Calculated properties

Formula  Space group  Case  experiment  Method  Remark  Result
Al6PAs2Sb3  P3m1  -  -  v2-sregTM  -  calculated E_g (direct) 0.745 eV
Ga4P3Sb  I-42m  -  -  DFT (r2SCAN)  -  volume per atom 22.1 Å³ per atom
In2ZnGeN4  I-42m  -  -  DFT (r2SCAN)  -  formation energy per atom -0.17 eV atom⁻¹
CdGePSb  I212121  -  -  hybrid DFT (HSE06)  -  calculated band gap 0.55 eV
InSeO3F  P21/m  -  -  HSEsol+SOC  -  hole effective mass (harmonic mean over directions) 1.400 mₑ
SiGe  Pmm2  -  Si0.5Ge0.5 (diamond-type random alloy, Fd-3m): highest zone-centre phonon = 490 cm⁻¹ (film, 300 K, Raman scattering)  DFT-PBEsol  without LO-TO splitting  highest phonon wavenumber at q = 0 (without LO–TO splitting) 469 cm⁻¹
MgPd5  Cmmm  -  -  DFT-PBEsol  -  Debye temperature from elastic wave velocities 325.2 K
ZnGa2SiN4  I-42m  on the lattice of ZnIn2SiN4  -  DFT-PBEsol  without LO-TO splitting  highest phonon wavenumber at q = 0 (without LO–TO splitting) 651 cm⁻¹
In2Mg6N  Fm-3m  -  -  WC  -  N(E) within ~0.2 eV of E_F 0.448 states/eV per atom
Zn4LaSi3  P4/mmm  -  -  AM05  doubtful: it includes the strain energy of another functional's geometry  formation energy per atom -0.27 eV atom⁻¹
zircon-type scandium orthovanadate  -  8 GPa  ScVO4 (I41/amd) at ambient pressure: optical gap = 3.49 eV (77 K, lowest band of the luminescence excitation spectrum)  hybrid DFT (HSE06)  -  calculated E_g (direct) 4.312 eV
NbNaS2  P-6m2  -  -  HSE03  -  calculated E_g (direct) 1.712 eV
VHfS2Te2  P-3m1  constrained to the HfSnS2Te2 lattice  -  r²SCAN+rVV10  -  magnetic moment per atom 0.19 μB per atom
Fr2MoAgBr6  Fm-3m  -  -  hybrid DFT (HSE06)  -  calculated band gap 2.09 eV
GeSi2C2Sn  P3m1  -  -  DFT (r2SCAN)  -  N(E) within ~0.2 eV of E_F 0.120 states/eV per atom
discandium trisulfide (Sc2S3)  Pnma  -  -  DFT-PBEsol  -  volume per atom 17.7 Å³ per atom
HfTiSi4C6  Cm  -  -  PET-MAD-S 1.6 (machine-learned potential)  without LO-TO splitting  highest phonon wavenumber at q = 0 (without LO–TO splitting) 823 cm⁻¹
InCu4Mn  F-43m  -  -  DFT (r2SCAN)  without LO-TO splitting  highest phonon wavenumber at q = 0 (without LO–TO splitting) 330 cm⁻¹
PbNa2GeTe3Se  Cm  -  -  DFT (r2SCAN)  -  volume per atom 30.4 Å³ per atom
C3IN  P21/m  -  -  r²SCAN+D3(BJ)  -  volume per atom 21.1 Å³ per atom
AgCo2MnN  P4/mmm  -  -  PET-OMat-S (machine-learned potential)  -  second-order elastic constant C44 60.28 GPa; Poisson's ratio from the Hill-averaged bulk and shear moduli 0.297; polycrystalline longitudinal sound velocity 5.457 km s⁻¹; transverse acoustic velocity v_T in polycrystalline form 2.933 km s⁻¹; Debye temperature from elastic wave velocities 430.8 K
InAcS2  P21/m  -  -  MN15-L  -  hole effective mass (harmonic mean over directions) 0.873 mₑ
L10 PtV  -  (100) biaxial strain, ε = +4.5%  -  OFR2  -  N(E) within ~0.2 eV of E_F 0.792 states/eV per atom; ⟨v_F⟩ 4.173 10⁵ m/s; total energy per atom referenced to zero strain 95.75 meV/atom; mean in-plane stress (negative in compression) 22.71 GPa
As3GaN4  P3m1  -  -  DFT-PBEsol  -  formation energy per atom 0.61 eV atom⁻¹